DFT results

Au (Fm-3m) was studied in PBEsol, where its Poisson's ratio (Voigt–Reuss–Hill average) equals 0.435, its polycrystalline longitudinal sound velocity equals 3.272 km/s, its polycrystalline shear wave velocity equals 1.109 km/s and its Debye temperature (elastic) equals 146.0 K. In experiments on it, the Poisson's ratio is 0.42 (fcc, as drawn), the longitudinal speed of sound is 3240 m/s (293 K, hard drawn), the transverse speed of sound is 1.2 km/s (polycrystal, 295 K) and the Debye temperature is 164 K (calorimetric, from T-cubed law below 20 K).
rhombohedral NaLiTaNbO₆ (R3, no. 146) was studied in HSE06@PBE, where its calculated band gap equals 5.10 eV.
Within PBE, a (1 0 0) slab of tetragonal Ga₅AsSb₄ (I4̄m2, no. 119) (6.5 Å film) is found to have an ionization potential (IP) of 4.59 eV.
Bismuth replacing tellurium (next to 3 Ta) in trigonal TaWSe₂Te₂ (P3m1, no. 156) (1 in 8) was studied in r2SCAN+D3(BJ) (remark: doubtful: the average over energy may be far from the value at the Fermi level itself, and can even change the other way), where its DOS near EF (about ±0.4 eV) equals 0.304 states/eV per atom.
A (1 1 0) slab of silicon-I (7.7 Å film, hydrogen-capped) was studied in PBEsol, where its E_surf with the bulk solid and H₂ molecules as reference states equals 0.180 J/m^2.
Within PBE, the (001) surface of C49 HfSi2 (Cmcm) (7.3 Å film) (remark: doubtful: it includes the strain energy of another functional's geometry) is found to have a surface formation energy of 1.49 J/m^2.
Ge3F8 (P21/c) was studied in r2SCAN+rVV10, where its calculated maximum bandgap in the neighbourhood of the Fermi energy equals 4.887 eV and its calculated highest occupied to lowest unoccupied eigenvalue gap equals 4.887 eV.
Within HSE06, a two-dimensional crystal of monoclinic In₄Te₂SeS (Cm, no. 8) (1 layer) is found to have a calculated band gap of 1.73 eV.
Within PBE, manganese replacing ruthenium in tetragonal RuAl₂ (I4/mmm, no. 139) (1 in 9) is found to have a unit-cell parameter a of 3.143 Å, a lattice constant c of 8.461 Å, an average distance from the impurity site to the 14 nearest atoms of 2.770 Å and a volume change per atom of -0.650 %.
Within GW (G0W0@PBEsol), SnGeO4 (P21/c) is found to have a calculated band gap of 1.33 eV.
AcOBr (P4/nmm) was studied in LDA, where its average volume per atom equals 21.9 Å³ per atom. In the lab, it shows a volume of 22.62 Å³/atom (diffraction).
Within PBE, a (1 1 0) slab of tetragonal WAlAs (I4mm, no. 107) (7.0 Å film) is found to have a work function φ of 4.09 eV.
A (112̄0) slab of trigonal Cd₂HgS₂Te (P3m1, no. 156) (6.4 Å film) was studied in HSEsol, where its calculated band gap equals 2.06 eV.
A sheet of CuSnO2 (P4mm) (2 layers) was studied in PBE+D3 (remark: doubtful), where its DOS near EF (about ±0.2 eV) equals 0.328 states/eV per atom.
Within MACE-MPA-0 (machine-learned potential), orthorhombic MgZnSnO₄ (Imma, no. 74) is found to have a polycrystalline shear modulus in the Voigt-Reuss-Hill approximation of 58.74 GPa and an E_VRH of 156.0 GPa.
The (010) surface of Al3PAsSb (Cm) (8.2 Å film) was studied in PET-OMAD-S+D3(BJ) (machine-learned potential), where its surface formation energy equals 1.00 J/m^2.
Within vdW-DF-C09, a neutral B vacancy (site 3 of 3) in AlB3N4 (Pm) (32-atom cell) (remark: doubtful: the moment doesn't fit the electron count, so bands are partly filled on this k-mesh) is found to have a total magnetic moment per cell of 1.345 μB and a largest single-site spin moment (m_max) of 0.485 μB.
A (112̄0) slab of rhombohedral HfSiC₂ (R3m, no. 160) (6.6 Å film) was studied in PBEsol (remark: doubtful: the cell, or its vacuum, may be too small for this result), where its surface formation energy equals 1.70 J/m^2.
Within PET-MAD-S 1.6 (machine-learned potential), the (11-20) surface of Ga3NAs2 (P3m1) (5.6 Å film) is found to have a surface formation energy of 0.47 J/m^2.
tetragonal tantalum nitride (I4₁md, no. 109) was studied in SevenNet-0 (machine-learned potential), where its B0 equals 336 GPa. In the lab, TaN (phase not stated) shows a bulk modulus of 288 GPa.
Within PBE, a (112̄0) slab of wurtzite zinc telluride (4.4 Å film) is found to have an ionization potential (IP) of 5.62 eV. When ZnTe (F-43m) is measured, the ionisation energy is 5.79 eV.
A (0 0 1) slab of tetragonal GeSiO₄ (P4̄2₁m, no. 113) (5.6 Å film) was studied in r²SCAN, where its E_vac − E_CBM equals 4.96 eV.
Within LAK, Pb substituting for In (site 1 of 3) in In3Al2As4Sb (P1) (1 in 9) is found to have a calculated maximum bandgap in the neighbourhood of the Fermi energy of 0.477 eV and a calculated highest occupied to lowest unoccupied eigenvalue gap of 0.000 eV.
orthorhombic VTaO₄ (Cmmm, no. 65) was studied in LDA, where its magnetic moment equals 0.32 Bohr magnetons per atom.